{"compound": "intermetallic BaInSn", "space_group": "P63/mmc", "method": "DFT (r2SCAN)", "magnetic moment per atom [Bohr magnetons per atom]": 0.00}
{"compound": "intermetallic BaSn3", "space_group": "P63/mmc", "method": "DFT (r2SCAN)", "modulus of elasticity in shear [GPa]": 16, "E [GPa]": 41}
{"compound": "potassium copper oxide KCuO", "space_group": "I4/mmm", "method": "DFT (r2SCAN)", "V/N [Å^3/atom]": 19.6, "measured": "volume = 19.82 Å³/atom (diffraction)"}
{"compound": "1T-hafnium(IV) telluride", "system": "(0001) slab", "method": "rev-vdW-DF2", "workfunction [eV]": 4.96}
{"compound": "stannite Cu2CdSnTe4", "method": "DFT (r2SCAN)", "magnetic moment per atom [Bohr magnetons per atom]": 0.00}
{"compound": "titanium niobium oxide Ti3NbO8", "space_group": "P2/m", "method": "DFT (r2SCAN)", "incompressibility [GPa]": 222}
{"compound": "scandium magnesium cobalt boride ScMgCo4B4", "space_group": "Pmmn", "system": "nonmagnetic calculation", "method": "DFT (r2SCAN)", "calculated band gap Eg [eV]": 0.00}
{"compound": "AgTaWO6", "space_group": "R3", "method": "hybrid DFT (HSE06)", "calculated band gap Eg [eV]": 3.08}